According to DFT (PBE), an As substitutional on Ge (As(Ge)) (next to 3 Hf and 1 Sn) in Ge2HfSn [R3m] (7.14% As) (remark: doubtful: the average over energy may be far from the value at the Fermi level itself, and can even change the other way) has a density of states within about 0.4 eV of the Fermi level of 0.274 states/eV per atom. According to hybrid DFT (HSE06), AuCu3OS(11-20) surface [R3m] (13.1 Å film) has a theoretical band gap of 2.17 eV. At the DFT (r2SCAN) level, O2Si(010) surface [Pna2_1] (14.1 Å film) shows a theoretical smallest direct gap of 4.441 eV. Experimentally, bulk O2Si (P42/mnm) has an optical gap of 8.75 eV (single crystal, 290 K, optical absorption threshold). At the DFT (PBEsol) level, AgAl3Cu(11-20) surface [P3m1] (4.2 Å film) shows a surface energy of 0.99 J/m².